Simulation summary

At the vdW-DF3-opt1 level, a neutral H interstitial in Sr2Zn3Al4Si (space group P-4m2) (30-atom cell) shows a D(E) averaged from about 0.4 eV below to about 0.4 eV above E<sub>F</sub> of 0.308 states/eV per atom.
According to DFT-LDA, ZrCo<sub>5</sub> (space group F-43m) has a D(E) averaged from about 0.4 eV below to about 0.4 eV above E<sub>F</sub> of 1.476 states/eV per atom, a spin polarization near E<sub>F</sub> of -66.72 % and a largest local magnetic moment (spin contribution) of 1.656 Bohr magnetons.
According to r2SCAN meta-GGA, ScMnRuSi2 (space group I-4m2) has a compression modulus of 153 GPa.
At the HSE06 hybrid DFT level, InGa<sub>2</sub>BP<sub>4</sub> (space group R3m) shows a calculated widest gap in the density of states around E<sub>F</sub> of 0.880 eV and a calculated highest occupied to lowest unoccupied eigenvalue gap of 0.880 eV.
At the DFT (PBEsol) level, CoCuInBi (space group Pmc2<sub>1</sub>) shows a formation enthalpy of 0.18 eV/atom.
At the vdW-DF-cx level, Zr incorporated on the Ca sublattice in CaCuO<sub>2</sub> (space group P4/mmm) (1-in-8 replacement) (remark: doubtful: it includes the strain energy of another functional's geometry) shows a substitution energy E<sub>sub</sub> of -1.90 eV.
According to DFT (PBEsol), a Rb<sub>2</sub>Cd<sub>2</sub>SSe<sub>2</sub>(1 1 0) slab (space group C2/m) (4.1-Å-thick slab) has an E<sub>surf</sub> of 0.29 J/m².
According to HSE06 hybrid DFT, Rb<sub>3</sub>AuBr<sub>2</sub> (space group Immm) has a calculated electronic band gap of 3.77 eV.
According to HSE06 hybrid DFT, As incorporated on the Al sublattice (12-fold site) in φ-Mn<sub>3</sub>Al<sub>10</sub> (1-in-20 replacement) (remark: doubtful) has a substitution energy E<sub>sub</sub> of 0.34 eV.
According to HSE06 hybrid DFT, a Ge<sub>2</sub>Sb<sub>2</sub>SeTe<sub>4</sub>(0 1 0) slab (space group Cm) (8.9-Å-thick slab) has a calculated electronic band gap of 0.48 eV. As measured, Ge2Sb2SeTe4 (alloy, R-3m) has a band gap of 0.59 eV (film, FTIR reflectance and ellipsometry).
According to HSE06 hybrid DFT, Se substituting for Cl (site 1 of 2) in Na2CdSnCl6 (space group R3) (1 in 24) has a substitution energy E<sub>sub</sub> of 2.32 eV.
According to HSE06+D3(BJ), a sheet of VSn2Se6 (space group R-3) (1 layer) (remark: not the ground state; doubtful) has a D(E) averaged from about 0.2 eV below to about 0.2 eV above E<sub>F</sub> of 0.249 states/eV per atom.
According to SevenNet-l3i5 (machine-learned potential), a neutral missing Cu atom in Cu<sub>2</sub>InGaO<sub>4</sub> (space group P-3m1) (32-atom cell, μ<sub>i</sub> = μ<sub>i</sub>(pure element)) has a defect formation enthalpy ΔH<sub>f</sub> of 0.74 eV.
According to DFT (PBEsol), a neutral missing Pt atom in Cu3Au-type MgPt<sub>3</sub> (supercell of 32 atoms) has a D(E) averaged from about 0.4 eV below to about 0.4 eV above E<sub>F</sub> of 0.769 states/eV per atom.
According to TM, Ti<sub>6</sub>InGaSe (space group F-43m) (remark: doubtful: the gap is so narrow that the bands may be inverted) has a hole conductivity effective mass (directional harmonic mean) of 0.667 m_0.
At the HISS level, a GaAl<sub>2</sub>AsSb<sub>2</sub>(1 0 0) slab (space group I-4m2) (8.5-Å-thick slab) shows a calculated lowest direct band-gap energy E<sub>dir</sub> of 1.726 eV.
At the optPBE-vdW level, Cd incorporated on the Zn sublattice in AgZn<sub>4</sub>In (space group F-43m) (1-in-16 replacement) (remark: doubtful) shows a D(E) averaged from about 0.4 eV below to about 0.4 eV above E<sub>F</sub> of 0.271 states/eV per atom.
According to DFT (PBEsol), an YCoGa(10-10) slab (space group P-62m) (17.9-Å-thick slab) has an E<sub>surf</sub> of 1.67 J/m².
According to r2SCAN meta-GGA, the (11-20) surface of HgGeS (space group P3m1) (5.3 Å film) has a calculated electronic band gap of 1.34 eV.
According to r2SCAN meta-GGA, a MgTi<sub>2</sub>Ga<sub>2</sub>(1 0 0) slab (space group P4/mbm) (3.5-Å-thick slab) has a vacuum work function of 4.09 eV.
At the DFT-LDA level, Li3PS2O2 (space group Fmm2) (remark: doubtful: it relaxed to a cell whose proportions differ from the given one's by over 8%) shows an electron band mass of 0.64 m_0.
At the DFT (PBEsol) level, a SnGeSiO<sub>6</sub>(11-20) slab (space group P312) (9.6-Å-thick slab) shows an E<sub>surf</sub> of 1.53 J/m².
At the DFT (PBEsol) level, a Ba<sub>8</sub>ZnGa<sub>2</sub>(0 1 0) slab (space group C2/m) (8.6-Å-thick slab) shows an E<sub>surf</sub> of 0.46 J/m².
According to vdW-DF, Al incorporated on the Sn sublattice in MgAg<sub>2</sub>Sn (space group P4/mmm) (1-in-8 replacement) (remark: doubtful: it includes the strain energy of another functional's geometry) has a substitution energy E<sub>sub</sub> of -0.24 eV.
According to DFT (PBEsol), Si incorporated on the C sublattice in Zr<sub>2</sub>AuC (space group P6<sub>3</sub>/mmc) (1-in-8 replacement) has a substitution energy E<sub>sub</sub> of 1.96 eV.
At the MACE-MPA-0 (machine-learned potential) level, Pd<sub>2</sub>Cu<sub>7</sub> (space group P-31m) (remark: without LO-TO splitting) shows a top zone-centre optical mode of 225 cm^-1.
At the HSE06 hybrid DFT level, CoIn<sub>2</sub> (space group I4/mcm) shows a D(E) averaged from about 0.2 eV below to about 0.2 eV above E<sub>F</sub> of 0.478 states/eV per atom.
At the HSE06 hybrid DFT level, a CaMg<sub>6</sub>Zn<sub>6</sub>(10-11) slab (space group P6/mmm) (8.4-Å-thick slab) (remark: doubtful) shows a D(E) averaged from about 0.2 eV below to about 0.2 eV above E<sub>F</sub> of 0.326 states/eV per atom.
At the r2SCAN meta-GGA level, HfTi2Mo9 (space group Immm) shows an average volume per atom of 16.0 A^3/atom.
According to HSE06 hybrid DFT, an Y<sub>3</sub>C<sub>2</sub>(11-20) slab (space group R-3m) (9.0-Å-thick slab) (remark: doubtful: it includes the strain energy of another functional's geometry) has an E<sub>surf</sub> of 1.55 J/m².
According to vdW-DF-cx, Ru incorporated on the Ir sublattice in LiSr<sub>3</sub>IrO<sub>6</sub> (space group R-3c) (1-in-4 replacement) (remark: doubtful: it includes the strain energy of another functional's geometry) has a substitution energy E<sub>sub</sub> of -0.77 eV.
According to DFT (PBEsol), a Sr<sub>2</sub>PdO<sub>3</sub>(0 0 1) slab (space group Immm) (12.7-Å-thick slab) has an electron affinity (EA) of 2.53 eV.